DFT results

[DFT-LDA] PrB6 (space group Pm-3m): cell parameter a = 4.089 angstrom [experiment: a = 4.13 Å (cubic, X-ray diffraction)]
[r2SCAN+rVV10] cubic spinel In2CdO4: cell parameter a = 9.172 angstrom [experiment: a = 9.115 Å (spinel)]
[LAK] Ga3CuK2Se6 (space group C2/c): cell parameter a = 11.223 angstrom, lattice parameter b = 11.243 angstrom, c-axis length = 20.850 angstrom, lattice parameter β = 97.98 degrees
[PBE+D3] SrLiBO3 (space group P2_1/c): cell parameter a = 6.485 angstrom, lattice parameter b = 6.685 angstrom, c-axis length = 7.701 angstrom, lattice parameter β = 122.78 degrees [experiment: a = 6.476, b = 6.684 Å (diffraction, on the paper's own axes)]